Task: estimate the r2SCAN result for O7Rb2SnTa2 in No. 42.
Answer: density 6.91 g/cm³, energy above competing phases 63 meV/atom and cohesive energy 5.93 eV/atom

Task: estimate the PBE result for ReGa2Sn in P42/mnm.
Answer: density 9.06 g/cm³, energy above competing phases 91 meV/atom and cohesive energy 4.04 eV/atom

Experimentally, CeRu3B2 (P6/mmm) has a volume of 13.19 Å³/atom (diffraction).
Task: estimate the r2SCAN result for CeRu3B2 in P6/mmm.
Answer: volume 13.1 Å³ per atom

Task: estimate the r2SCAN result for FeH2Li in No. 166.
Answer: net moment 0.00 μB per atom

Q: What does r2SCAN give for monoclinic perovskite bismuth manganite in No. 15?
A: The volume is 12.2 Å³ per atom.

Task: estimate the r2SCAN result for MgSnAsP in I212121.
Answer: net moment 0.00 μB per atom

Q: What does r2SCAN give for As4Fe3Ni in No. 11?
A: The net moment is 0.00 μB per atom.

When CrO4Re (C2/m) is measured, the volume is 10.23 Å³/atom (diffraction).
Q: What does r2SCAN+rVV10 give for CrO4Re in No. 12?
A: The volume is 10.2 Å³ per atom.

Task: estimate the PBE result for GaNb7 in No. 229.
Answer: bulk modulus 167 GPa

Task: estimate the PBE result for chalcopyrite silver aluminium selenide.
Answer: net moment 0.00 μB per atom

Q: What does PBE give for RbSbZn in No. 187?
A: The volume is 34.9 Å³ per atom.

Q: What does r2SCAN give for F4Ni5O8V2 in No. 2?
A: The density is 4.75 g/cm³ and the cohesive energy is 5.13 eV/atom.

Q: What does r2SCAN give for AlNaS2 in No. 92?
A: The volume is 22.2 Å³ per atom.

Task: estimate the PBE+U result for Bi2CoFeO6 in No. 107.
Answer: largest atomic moment 3.59 μB, magnetisation 0.00 T and lead of parallel spins over the best other order -162 meV per magnetic atom

Task: estimate the PBE result for lithium tetracyanoborate in No. 215.
Answer: volume 17.0 Å³ per atom

Q: What does PBEsol give for CaNi2Si in Pmma (remark: the magnetic order is undecided)?
A: The largest atomic moment is 0.52 μB, the magnetisation is 0.15 T, the size of the spin polarisation at Fermi level is 60 % and the lead of parallel spins over the best other order is 0.0 meV per magnetic atom.

Q: What does r2SCAN give for B3Re6W in No. 186?
A: The bulk modulus is 378 GPa.

Experimentally, MgFe2O4 (magnesioferrite, Fd-3m) has a formation enthalpy of -1427 kJ/mol (298.15 K).
Q: What does r2SCAN+U give for magnesium ferrite in No. 14?
A: The energy of formation is -2.02 eV per atom.

Task: estimate the r2SCAN result for AlCu3 in No. 139.
Answer: volume 12.1 Å³ per atom

Task: estimate the r2SCAN result for CsCuPd2S4 in No. 65.
Answer: density 4.22 g/cm³, energy above competing phases 37 meV/atom and cohesive energy 3.68 eV/atom

Q: What does r2SCAN give for LaRu3Zn2 in No. 191?
A: The largest atomic moment is 0.98 μB, the magnetisation is 0.00 T, the size of the spin polarisation at Fermi level is 0.0 % and the lead of parallel spins over the best other order is -4.7 meV per magnetic atom.

Q: What does r2SCAN give for BeSiW in No. 63?
A: The density is 10.56 g/cm³, the energy above competing phases is 256 meV/atom, the cohesive energy is 5.54 eV/atom and the states at Fermi level is 0.38 per eV per atom.

Task: estimate the PBEsol+DMFT at 600 K with a fixed double counting result for Fe3SiTi2 in No. 194 (double counting: fixed, kelvin: 600).
Answer: magnetic ions' share of the states at the poorer edge of the gap by DMFT, taken as 0 if there is no gap or a wide band sets it 0.0 %

Q: What does r2SCAN give for FeMnO3 in No. 146?
A: The net moment is 0.20 μB per atom.